Simulation summary

Calculations on GeO2 [P-3m1, no. 164] with PBE+D3(BJ) yield a density of 5.139 g/cm³, a mean distance to the nearest neighbour of 1.935 Å, a lattice constant a of 2.894 Å, a lattice constant c of 4.662 Å and a shortest distance from Ge to another atom of 1.935 Å. In experiments on GeO2 (phase not stated), the density is 4.25 g/cm³.
With GGA-PBEsol, we obtain for fluorite-type SrCl2 [Fm-3m, no. 225] (starting space group Pbcn) a density of 3.196 g/cm³, a mean distance to the nearest neighbour of 2.990 Å, a lattice constant a of 6.906 Å and a shortest distance from Sr to another atom of 2.990 Å. Experiment gives SrCl2 (Fm-3m) a density of 3.052 g/cm³ (cubic, 298 K) and a = 6.99 Å (CaF2 type).
With GGA-PBEsol, we obtain for NaAgO [I4/mmm] a density of 4.800 g/cm³, a mean distance to the nearest neighbour of 2.141 Å, a lattice constant a of 9.362 Å, a lattice constant c of 4.637 Å and a mean distance from the Na site to its 4 nearest neighbours of 2.343 Å. In the lab, it shows a = 9.52, c = 4.617 Å (diffraction).
With GGA-PBE, we obtain for GaAlP2 [R3m] (R3m order with 12% unlike pairs) a density of 3.158 g/cm³, a mean distance to the nearest neighbour of 2.383 Å, a lattice constant a of 3.893 Å and a lattice constant c of 76.26 Å.
Calculations on Mn3SeO6 [R3, no. 146] with GGA-PBEsol yield a density of 5.279 g/cm³, a mean distance to the nearest neighbour of 1.914 Å, a lattice constant a of 5.183 Å, a lattice constant c of 13.78 Å and a mean distance from the Se site to its 6 nearest neighbours of 2.048 Å.
Calculations on NbV2FeO8 [C2/m, no. 12] with GGA-PBE (remark: not the ground state) yield a density of 4.941 g/cm³, a mean distance to the nearest neighbour of 1.935 Å, a lattice constant a of 9.378 Å, a lattice constant b of 5.776 Å, a lattice constant c of 4.698 Å and a β of the conventional cell of 90.61 °.
With r2SCAN meta-GGA, we obtain for ordered Sc0.5Al0.5N [R-3m, no. 166] a density of 4.227 g/cm³ and a mean distance to the nearest neighbour of 2.114 Å.
Calculations on Sn3P4 [P63/m, no. 176] with GGA-PBE yield a density of 3.767 g/cm³, a mean distance to the nearest neighbour of 2.545 Å, a lattice constant a of 10.88 Å, a lattice constant c of 4.129 Å and a mean distance from the P site to its 3 nearest neighbours of 2.561 Å.
With rev-vdW-DF2, we obtain for Mn2AsP2 [P63/mmc] a density of 6.345 g/cm³, a mean distance to the nearest neighbour of 2.299 Å, a lattice constant a of 2.976 Å, a lattice constant c of 16.84 Å and a mean distance from the As site to its 6 nearest neighbours of 2.458 Å.
With GGA-PBEsol, we obtain for ZnZr3 [Pmm2, no. 25] a density of 6.960 g/cm³, a mean distance to the nearest neighbour of 2.985 Å, a lattice constant a of 3.059 Å, a lattice constant b of 5.006 Å, a lattice constant c of 5.281 Å and a mean distance from the Zr site to its 12 nearest neighbours of 3.062 Å.
With GGA-PBE, we obtain for Sn2GaN [P63/mmc, no. 194] a density of 6.761 g/cm³, a mean distance to the nearest neighbour of 2.641 Å, a lattice constant a of 3.300 Å, a lattice constant c of 16.73 Å and a mean distance from the Ga site to its 12 nearest neighbours of 3.294 Å.
With r2SCAN meta-GGA, we obtain for Ta2Mo2TiC5 [I4/mmm] a density of 10.31 g/cm³, a mean distance to the nearest neighbour of 2.153 Å, a lattice constant a of 3.114 Å, a lattice constant c of 21.99 Å and a mean distance from the Mo site to its 6 nearest neighbours of 2.199 Å.